DFT results

compound & symmetry & case & theory & remark & result & measured \\
\hline
WC2SiO8 & Pm & - & DFT-PBEsol & doubtful: a missing or small moment may come from starting with too little spin, or none & density of states within about 0.4 eV of the Fermi energy 0.178 states/eV per atom & - \\
Nb$_{2}$W$_{3}$C$_{2}$N$_{3}$ & P$\bar{6}$m2 & biaxially strained by +1% in the (0001) plane & DFT-PBE & - & cell volume per atom 10.9 Å³ per atom & - \\
tetragonal barium metatitanate & P4mm & uniaxial strain ∥ [001]: +1.6% & SevenNet-l3i5 (machine-learned potential) & - & cell volume per atom 13.6 Å³ per atom & unstrained BaTiO3 (P4mm): volume = 12.81 Å³/atom (298 K, diffraction) \\
HfNb2N3 & P-3m1 & on the lattice of TiNb2N3 & DFT-PBE & - & density of states within about 0.2 eV of the Fermi energy 0.405 states/eV per atom & - \\
orthorhombic NiGe & Pnma & +1.6% uniaxial strain along [100], other dimensions held & DFT-PBEsol & - & density of states within about 0.2 eV of the Fermi energy 0.278 states/eV per atom & - \\
SnSiO4 & C2221 & - & DFT (LDA) & - & cell volume per atom 14.3 Å³ per atom & - \\
TiPtSi & Pnma & - & DFT-PBEsol & - & theoretical density 10.32 g/cm³; mean nearest-neighbor separation 2.463 angstrom; a 6.301 angstrom; b lattice parameter 3.780 angstrom; unit-cell parameter c 7.327 angstrom; ⟨d$_{NN}$⟩ (Pt site, 4-fold coordination) 2.430 angstrom & a = 6.336, b = 3.802, c = 7.337 Å (powder XRD, on the paper's own axes) \\
ZrTaSiGe & Pm & - & revPBE & doubtful: it includes the strain energy of another functional's geometry & E$_{form}$ -0.49 eV atom⁻¹ & - \\
K$_{3}$Na$_{3}$NiO$_{4}$ & P6$_{3}$mc & - & PBE+U & - & a 8.405 angstrom; unit-cell parameter c 6.043 angstrom & - \\
Hf5CN4 & I4/m & on the lattice of Ti5CN4 & DFT-PBEsol & - & DOS(E$_{F}$) 0.193 states/eV per atom & - \\
NaMgAs & P4/nmm & biaxially strained by -1.2% in the (001) plane & DFT-PBE & - & minimum optical phonon frequency ω$_{min}$ at the Γ point (imaginary modes negative) 91.69 cm⁻¹ & - \\
ordered Sn$_{0.25}$Ge$_{0.75}$O$_{2}$ & P2 & uniaxial strain ∥ [001]: -1% & HSE06@PBE & - & computed direct band gap 3.466 eV & - \\